| Crystal | Symmetry | Case | observed | Method | Remark | Result |
|---|---|---|---|---|---|---|
| SrCu2As2 | P-3m1 | - | - | LDA | - | energy of formation -0.4 eV per atom |
| Hf2SnO6 | P-3m1 | at 5 GPa | - | GGA-PBEsol | - | lattice constant a 3.509 Å; lattice constant c 8.860 Å; density 10.05 g/cm³; mean distance to the nearest neighbour 2.159 Å; shortest distance from Sn to its first shell of neighbours 2.166 Å; longest distance from Sn to its first shell of neighbours 2.236 Å |
| layered perovskite Cs3Sb2Br9 | - | -1% uniaxial strain along [1-100] | unstrained Cs3Sb2Br9 (trigonal layered halide perovskite, P-3m1): highest zone-centre phonon = 210.9 cm⁻¹ (powder, Raman scattering) | MACE-MPA-0+D3(BJ) (machine-learned potential) | without LO-TO splitting | top optical phonon 214 cm⁻¹ |
| TiSnS4 | P-3m1 | -1.6% biaxial strain in the (0001) plane | - | SevenNet-0+D3(BJ) (machine-learned potential) | - | lowest optical phonon at the zone centre (negative if imaginary) 33.99 cm⁻¹ |
| In2PAs | P3m1 | +1% biaxial strain in the (0001) plane | - | PET-OMat-S+D3(BJ) (machine-learned potential) | - | lowest optical phonon at the zone centre (negative if imaginary) 29.35 cm⁻¹ |
| GeSi2 | Cm | +1% uniaxial strain along [100] | - | Tersoff (force field) | - | energy relative to the unstrained cell 0.906 meV/atom; uniaxial stress, positive in tension 1.386 GPa |
| Li3AlAs2Mo2O14 | P-1 | - | volume = 11.31 Å³/atom (298 K, diffraction) | SevenNet-0+D3(BJ) (machine-learned potential) | - | volume 11 Å³ per atom |
| InTe | R3m | - | InTe (Fm-3m): volume = 29.22 Å³/atom (diffraction) | LDA | - | volume 34 Å³ per atom |